DFT results

compound, space group, case, experimental value, method, remark, result
TlAlPAs, Pmn21, -, -, GGA-PBE, -, frequency of the lowest Γ-point optical mode (negative values denote imaginary frequencies) 21.63 cm-1
rutile tin dioxide, -, -1% [001] uniaxial strain, -, PET-OMat-S (machine-learned potential), -, frequency of the lowest Γ-point optical mode (negative values denote imaginary frequencies) -90.21 cm-1
Al1 Ga1 N2, "P4/mmm, #123", -2% [001] uniaxial strain, "Al0.5Ga0.5N (alloy, P63mc): electronic permittivity 4.4 (film, in the basal plane, infrared ellipsometry)", GGA-PBE, -, frequency of the lowest Γ-point optical mode (negative values denote imaginary frequencies) 209.9 cm-1; mean clamped-ion dielectric constant 6.591
Mg2Hg6SeSTe6, R3m, -, -, PET-OMat-S (machine-learned potential), -, frequency of the lowest Γ-point optical mode (negative values denote imaginary frequencies) 12.40 cm-1
lonsdaleite (C), P63/mmc, -, -, PET-OMAD-S (machine-learned potential), -, frequency of the lowest Γ-point optical mode (negative values denote imaginary frequencies) 497.4 cm-1
Si3 Sn1, "P3m1, #156", -, -, GFN1-xTB (tight binding), -, frequency of the lowest Γ-point optical mode (negative values denote imaginary frequencies) 39.71 cm-1
Ag4 Br3 Cl1, "Pm-3m, #221", -, -, GGA-PBEsol, -, frequency of the lowest Γ-point optical mode (negative values denote imaginary frequencies) 25.97 cm-1
Bi2 Li1 Na1 O6, "R32, #155", -, -, SevenNet-0+D3(BJ) (machine-learned potential), -, frequency of the lowest Γ-point optical mode (negative values denote imaginary frequencies) -185.7 cm-1
Ge7 Pb5, "C2, #5", -, -, PET-OMat-S (machine-learned potential), doubtful: it relaxed to a cell whose proportions differ from the given one's by over 8%, frequency of the lowest Γ-point optical mode (negative values denote imaginary frequencies) 10.07 cm-1
AlNbO4, Pnc2, -0.75% biaxial strain in the (100) plane, -, GGA-PBEsol, -, frequency of the lowest Γ-point optical mode (negative values denote imaginary frequencies) 145.2 cm-1
α-quartz germania, "P3221, #154", +0.75% [1-100] uniaxial strain, "unstrained GeO2 (P42/mnm): electronic permittivity 4.4 (along c); unstrained GeO2 (quartz, P3121): refractive index 1.735", GGA-PBEsol, -, frequency of the lowest Γ-point optical mode (negative values denote imaginary frequencies) 114.8 cm-1; mean clamped-ion dielectric constant 3.167; directionally averaged long-wavelength refractive index 1.780
Al1 N2 Y1, "P4/mmm, #123", -, -, r²SCAN, -, frequency of the lowest Γ-point optical mode (negative values denote imaginary frequencies) -324.9 cm-1
Cd2 Se1 Te1, "P3m1, #156", (0001) in-plane biaxial strain of +1.5%, -, PET-OMat-S (machine-learned potential), -, frequency of the lowest Γ-point optical mode (negative values denote imaginary frequencies) 32.66 cm-1
In1 N2 Y1, "P4/nmm, #129", -, -, PET-MAD-S 1.6 (machine-learned potential), -, frequency of the lowest Γ-point optical mode (negative values denote imaginary frequencies) 95.89 cm-1
C1 Ge4 Si3 Zr2, "R3m, #160", -, -, PET-MAD-S 1.6 (machine-learned potential), -, frequency of the lowest Γ-point optical mode (negative values denote imaginary frequencies) -41.65 cm-1
In2CTe, R3m, -1% biaxial strain in the (0001) plane, -, GGA-PBE, -, frequency of the lowest Γ-point optical mode (negative values denote imaginary frequencies) 55.59 cm-1